Calculated properties

compound	space group	case	measured	method	remark	result
In4GaAlP6	Cm	+3% uniaxial strain along [100], other dimensions held	-	PBEsol	-	reciprocal of the direction-averaged inverse hole effective mass 0.150 m_e; energy difference ΔE with respect to the unstrained lattice 6.679 meV per atom; σ (uniaxial, tension positive) 3.170 GPa
Hg1 In2 S4	I-4, tetragonal	-	-	SCAN	-	reciprocal of the direction-averaged inverse hole effective mass 0.415 m_e
Ge1 N8 Si5	Pm, monoclinic	-	-	PBE	-	reciprocal of the direction-averaged inverse hole effective mass 1.112 m_e
InAlO3	R32	-	-	PBE	doubtful	reciprocal of the direction-averaged inverse hole effective mass 1.843 m_e
S1 Se1 Zn2	P3m1, trigonal	+0.5% biaxial strain in the (0001) plane	-	PBE+U	-	reciprocal of the direction-averaged inverse hole effective mass 0.360 m_e; energy difference ΔE with respect to the unstrained lattice 0.422 meV per atom; mean in-plane stress σ_∥ (positive = tensile) 0.643 GPa
As1 K2 Sb1 Sn2	P3m1, trigonal	-	-	LDA	doubtful: the gap is so narrow that the bands may be inverted	reciprocal of the direction-averaged inverse hole effective mass 0.291 m_e
Ga2 Hg1 Te4	I-4, tetragonal	-	-	LDA	-	reciprocal of the direction-averaged inverse hole effective mass 0.139 m_e
Mo3 S8 W1	Imm2, orthorhombic	+1.2% biaxial strain in the (010) plane	-	LDA	-	reciprocal of the direction-averaged inverse hole effective mass 0.617 m_e
O4 Sc1 Ta1	P-4m2, tetragonal	-	-	AM05	-	reciprocal of the direction-averaged inverse hole effective mass 1.216 m_e
Ge3 N4	I-43d, cubic	-	-	LDA	doubtful	reciprocal of the direction-averaged inverse hole effective mass 1.518 m_e
Ge2 Si3	Cm, monoclinic	-	-	PBE	-	reciprocal of the direction-averaged inverse hole effective mass 0.156 m_e
calcite-type GaBO3	R-3c, rhombohedral	-	-	PBEsol+U	doubtful	reciprocal of the direction-averaged inverse hole effective mass 1.367 m_e
Al2 In1 N3	Immm, orthorhombic	on the lattice of GaAl2N3	-	r2SCAN	-	reciprocal of the direction-averaged inverse hole effective mass 0.692 m_e
InAl2BN4	Cm	-	-	PBE+D3(BJ)	doubtful	reciprocal of the direction-averaged inverse hole effective mass 0.845 m_e
Li2 S4 Sn1 Sr1	I-42m, tetragonal	+2.4% uniaxial strain along [100]	-	PBE	-	reciprocal of the direction-averaged inverse hole effective mass 0.855 m_e; energy difference ΔE with respect to the unstrained lattice 2.294 meV per atom; σ (uniaxial, tension positive) 1.364 GPa
Mg1 N4 Si2 Zn1	Pc, monoclinic	+2.4% uniaxial strain along [010]	-	RPBE	-	reciprocal of the direction-averaged inverse hole effective mass 1.161 m_e
Cd2ZnTe3	I-4m2	-3% uniaxial strain along [001]	-	PBE+D3(BJ)	-	reciprocal of the direction-averaged inverse hole effective mass 0.211 m_e; energy difference ΔE with respect to the unstrained lattice 2.523 meV per atom; σ (uniaxial, tension positive) -0.620 GPa
Al1 Ga1 O3	R32, rhombohedral	-	-	PW91	doubtful	reciprocal of the direction-averaged inverse hole effective mass 1.524 m_e
Ga3Al2N5	R3m	+1.5% biaxial strain in the (0001) plane, other dimensions held	-	PBEsol	-	reciprocal of the direction-averaged inverse hole effective mass 0.528 m_e; energy difference ΔE with respect to the unstrained lattice 7.346 meV per atom; mean in-plane stress σ_∥ (positive = tensile) 7.019 GPa
O3 Sr1 Ti1	R3m, rhombohedral	-	-	PBEsol	doubtful	reciprocal of the direction-averaged inverse hole effective mass 1.121 m_e
alpha-HFeO2	-	+1% uniaxial strain along [100]	unstrained HFeO2 (Pnma): ordered moment 3.8 μB (powder, for Fe, quoted from Bocquet and Kennedy)	PBE	-	reciprocal of the direction-averaged inverse hole effective mass 1.465 m_e; largest local magnetic moment (spin contribution) 3.404 Bohr magnetons; energy difference ΔE with respect to the unstrained lattice 0.394 meV per atom; σ (uniaxial, tension positive) 1.468 GPa
Ge1 Si7	R3m, rhombohedral	+1.6% biaxial strain in the (0001) plane	-	PBEsol	-	reciprocal of the direction-averaged inverse hole effective mass 0.209 m_e; energy difference ΔE with respect to the unstrained lattice 6.681 meV per atom; mean in-plane stress σ_∥ (positive = tensile) 3.206 GPa
Al3 In1 O6	R-3, rhombohedral	R-3 order with 50% unlike pairs	-	PBE	doubtful	reciprocal of the direction-averaged inverse hole effective mass 1.998 m_e
In1 O6 Pb2 V1	Amm2, orthorhombic	-	-	LDA	-	reciprocal of the direction-averaged inverse hole effective mass 0.581 m_e